Calculated properties

Ag3SF in C2/c / r2SCAN+rVV10 / mean atomic volume 16.5 Å³/atom
Cl₆GdLa in R3 / r²SCAN / mean atomic volume 35.5 Å³/atom
Mo₆PrSe₈ Chevrel phase / r²SCAN / mean atomic volume 21.1 Å³/atom
NTa in P6̄ / r²SCAN / mean atomic volume 11.1 Å³/atom; vs experiment: NTa (P6/mmm): volume = 11.31 Å³/atom (diffraction)
Ag₂Ba₂O₂Se₂Zn in Cmce / r²SCAN / mean atomic volume 20.6 Å³/atom
C₆Ge₃Se₆Ta₁₂Tl in P6̄2m / r²SCAN / mean atomic volume 17.6 Å³/atom
TaMoTe2S2 in P-3m1 / r2SCAN+rVV10 / mean atomic volume 22.5 Å³/atom
Si9O4N6 in P21 / r2SCANh / mean atomic volume 13.3 Å³/atom
C₃Nb₄Pb₂ in R3̄m / r²SCAN / mean atomic volume 16.5 Å³/atom
AuPO3 in P21/c / r²SCAN / mean atomic volume 16.4 Å³/atom
KC2PO4N4H6 in Fdd2 / r²SCAN / mean atomic volume 10.1 Å³/atom
Ba₂O₆SnW in P2₁/c / r²SCAN / mean atomic volume 16.2 Å³/atom